Calculated properties

Task: estimate the r²SCAN result for GeBiSbSe4 (space group R3m).
Answer: density of states within about 0.2 eV of the Fermi level 0.373 states/eV per atom

Task: estimate the GGA-PBEsol result for SnWO5 (space group Pm) (-0.8% equibiaxial strain in (001)) (remark: doubtful).
Answer: hole mass (harmonic mean over directions) 2.083 m_e

Q: What does MACE-MPA-0 (machine-learned potential) give for ZrSnS4 (space group Imma)?
A: The lowest optical phonon at the zone centre (negative if imaginary) is 50.44 cm⁻¹.

Q: What does r²SCAN give for Ga2AlAs3 (space group Imm2) (+0.75% equibiaxial strain in (001))?
A: The calculated smallest direct gap is 1.355 eV.

Task: estimate the LDA result for Cd2BeSe3 (space group P3m1).
Answer: bulk modulus 64 GPa

Q: What does PET-OMat-S (machine-learned potential) give for westerveldite (FeAs)?
A: The volume is 13 Å³ per atom.
Experiment gives FeAs (Pnma) a volume of 13.81 Å³/atom (diffraction).

Q: What does WC give for B2 AlRu (space group Pm-3m)?
A: The volume is 13 Å³ per atom.
As measured, it has a volume of 13.39 Å³/atom (diffraction).

Task: estimate the SevenNet-l3i5 (machine-learned potential) result for OsFe3B8 (space group Amm2).
Answer: shear modulus (Hill average) 98.95 GPa and Young's modulus (Hill average) 261.5 GPa

Task: estimate the TPSS result for Ba2AlTaO6 (space group P4/mmm).
Answer: formation energy -3.1 eV per atom

Q: What does GGA-PBE give for Al4AsP3 (space group P-43m) (-0.75% biaxial strain in the (111) plane)?
A: The lowest optical phonon at the zone centre (negative if imaginary) is 118.8 cm⁻¹.

Task: estimate the GGA-PBEsol result for ScZnAlO4 (space group R3m) (-2% equibiaxial strain in (0001)).
Answer: lattice constant a 3.154 Å, lattice constant c 25.70 Å, density 4.530 g/cm³, mean distance to the nearest neighbour 1.917 Å, shortest distance from Zn to its first shell of neighbours 1.945 Å and longest distance from Zn to its first shell of neighbours 1.961 Å

Task: estimate the GGA-PBEsol result for Mg3Cd3SeTe5 (space group P3m1).
Answer: elastic Debye temperature 169.2 K

Task: estimate the GGA-PBEsol result for rocksalt AgCl (space group Fm-3m) (under biaxial strain of +2.4% in the (111) plane, other dimensions fixed) (remark: doubtful).
Answer: hole mass (harmonic mean over directions) 0.664 m_e

Q: What does GGA-PBE give for Mg2Bi (space group P-6m2)?
A: The density of states within about 0.2 eV of the Fermi level is 0.542 states/eV per atom, the mean Fermi velocity is 8.543 10⁵ m/s and the energy relative to the P6/mmm structure is -52.42 meV/atom.

Q: What does GGA-PBE give for La3Co3Sb4 (space group I-43d)?
A: The magnetic moment is 0.4 μB per atom.

Q: What does MACE-MPA-0 (machine-learned potential) give for Co4Ag5Sn3 (space group P3m1)?
A: The bulk modulus is 97 GPa.

Q: What does LDA give for MoSeS (space group C2/m) (-1% biaxial strain in the (100) plane)?
A: The volume is 18 Å³ per atom.

Q: What does HSE give for PbHfSb2S2 (space group P4mm)?
A: The calculated band gap is 0.0 eV.

Task: estimate the PET-OMat-S (machine-learned potential) result for LaIrSi3 (space group I4mm) (-1% equibiaxial strain in (001)) (remark: without LO-TO splitting).
Answer: highest zone-center phonon 380 cm⁻¹

Q: What does GGA-PBE give for Y2ScAlO6 (space group P4/mmm)?
A: The density is 4.966 g/cm³, the mean distance to the nearest neighbour is 2.044 Å, the lattice constant a is 3.887 Å, the lattice constant c is 7.651 Å and the mean distance from the Y site to its 12 nearest neighbours is 2.735 Å.

Q: What does SevenNet-0 (machine-learned potential) give for ZrCo2 (space group Fd-3m)?
A: The volume is 14 Å³ per atom.
Experimentally, it has a volume of 13.89 Å³/atom (diffraction).

Q: What does GGA-PBE give for a 2D form of ZrSn2S5Se (in the unit cell of Sn2GeS5Se)?
A: The ionization energy is 6.3 eV.

Q: What does GGA-PBEsol give for Ag5Pb2O6 (space group P-31m)?
A: The density of states within about 0.4 eV of the Fermi level is 0.116 states/eV per atom.

Task: estimate the PET-OMat-S (machine-learned potential) result for Ni3Sn (space group R-3m).
Answer: volume 14 Å³ per atom
Measurements on Ni3Sn (Fm-3m) find a volume of 13.37 Å³/atom (diffraction).

Task: estimate the GGA-PBEsol result for Hf2C (space group R-3m).
Answer: density of states within about 0.2 eV of the Fermi level 0.529 states/eV per atom and mean Fermi velocity 3.915 10⁵ m/s

Task: estimate the GGA-PBEsol result for Al2InGa3Sb6 (space group P31m) (+2.4% biaxial strain in the (0001) plane, other dimensions held).
Answer: mean distance to the nearest neighbour 2.705 Å, shortest distance from Sb to its first shell of neighbours 2.683 Å and longest distance from Sb to its first shell of neighbours 2.844 Å

Q: What does PBE+D3(BJ) give for InB7N8 (space group Cm)?
A: The formation energy is -0.9 eV per atom.

Task: estimate the GGA-PBEsol result for a 2D form of Hf2SSe2Te (biaxially strained in plane by -0.8%) (remark: doubtful).
Answer: work function 5.0 eV

Task: estimate the GGA-PBE result for TiWAlC (space group P63mc).
Answer: volume 13 Å³ per atom

Task: estimate the MACE-MPA-0 (machine-learned potential) result for BaSrNb2O6 (space group P4/mmm) (remark: without LO-TO splitting).
Answer: highest zone-center phonon 557 cm⁻¹

Task: estimate the GGA-PBE result for eta2-AlCu (space group C2/m) (under biaxial strain of +2.4% in the (100) plane, other dimensions fixed) (remark: doubtful).
Answer: energy relative to the unstrained cell 12.88 meV/atom

Q: What does GGA-PBEsol give for VTiSi2 (space group Cmmm) (-1.5% [001] uniaxial strain)?
A: The volume is 13 Å³ per atom.